Computed values

anti-CdI2-type Ti2O [P-3m1] by DFT-PBE -> atomic volume 12.3 Å^3/atom
CoPdGe2 [P21] by DFT-PBEsol -> atomic volume 13.8 Å^3/atom
rock-salt lithium bromide by DFT (LDA) -> atomic volume 18.8 Å^3/atom [observed: volume 20.81 Å³/atom (diffraction)]
L10-ordered MnGa by CHGNet 0.3.0 (machine-learned potential) -> atomic volume 13.6 Å^3/atom
rock-salt TiN [Fm-3m] by DFT-PBEsol -> atomic volume 9.4 Å^3/atom [observed: volume 9.51 Å³/atom (diffraction)]
ordered W0.8Mo0.2 [Fmmm] by SevenNet-l3i5 (machine-learned potential) -> atomic volume 16.1 Å^3/atom
Ti3CrN4 [P4/mmm] by DFT-PBEsol -> atomic volume 9.1 Å^3/atom
PtCuAl4 [R-3m] by DFT-PBEsol -> atomic volume 16.5 Å^3/atom
InGaAlAs3 [P3m1] by DFT-PBE -> atomic volume 25.6 Å^3/atom
rhombohedral antimony telluride [R-3m] by DFT (LDA) -> atomic volume 30.7 Å^3/atom [observed: volume 31.24 Å³/atom (diffraction)]
CuIr [P4/mmm] by revPBE -> atomic volume 13.7 Å^3/atom
ordered ZnSe0.75S0.25 [P-43m] by revPBE -> atomic volume 23.2 Å^3/atom
InAl3P3As [Cm] by DFT-PBEsol -> atomic volume 22.2 Å^3/atom
ordered GeTe0.25Se0.75 [R3m] by DFT-PBE -> atomic volume 25.0 Å^3/atom
MgZn2O3 [P31m] by DFT-PBEsol -> atomic volume 11.9 Å^3/atom
RbLaF4 [R-3m] by DFT (LDA) -> atomic volume 17.7 Å^3/atom [observed: RbLaF4 (Pnma): volume 16.84 Å³/atom (295 K, diffraction)]
Al8P4Sb3As [R3m] by SevenNet-l3i5 (machine-learned potential) -> atomic volume 24.5 Å^3/atom
La2MnGa6 [Fm-3m] by MACE-MPA-0 (machine-learned potential) -> atomic volume 20.3 Å^3/atom
beta-zirconium monosilicide [Cmcm] by DFT-PBEsol -> atomic volume 17.3 Å^3/atom [observed: volume 17.49 Å³/atom (diffraction)]
CrMn3Te4 [P-3m1] by DFT-PBEsol (remark: not the ground state) -> atomic volume 20.8 Å^3/atom
anti-rutile dititanium nitride by PET-OMAD-S (machine-learned potential) -> atomic volume 12.0 Å^3/atom [observed: volume 12.37 Å³/atom (diffraction)]
AuGaTe2 [R3m] by PET-OMat-S (machine-learned potential) -> atomic volume 31.9 Å^3/atom
CSi3 [R3m] by DFT-r2SCAN -> atomic volume 14.7 Å^3/atom
CaCd3 [Pm-3m] by revPBE -> atomic volume 26.2 Å^3/atom
GaIn2NAs2 [I-4m2] by SevenNet-l3i5 (machine-learned potential) -> atomic volume 22.2 Å^3/atom
ordered Hf0.5Zr0.5Br4 [P2] by r2SCAN+D3(BJ) -> atomic volume 32.3 Å^3/atom
ordered Al0.75In0.25Sb [P-43m] by DFT (LDA) -> atomic volume 29.4 Å^3/atom
Sr2TiTaO6 [P4/mmm] by DFT-PBEsol -> atomic volume 12.5 Å^3/atom
TiWC2 [R-3m] by PET-OMat-S (machine-learned potential) -> atomic volume 10.3 Å^3/atom
Cd4SeS3 [P-43m] by PET-OMat-S (machine-learned potential) -> atomic volume 27.1 Å^3/atom
4H-silver [P6_3/mmc] by SCC-DFTB (tight binding) -> atomic volume 19.3 Å^3/atom [observed: volume 18.04 Å³/atom (diffraction)]
ordered Sn0.25Ge0.125Si0.625 [P1] by DFT-PBEsol -> atomic volume 23.6 Å^3/atom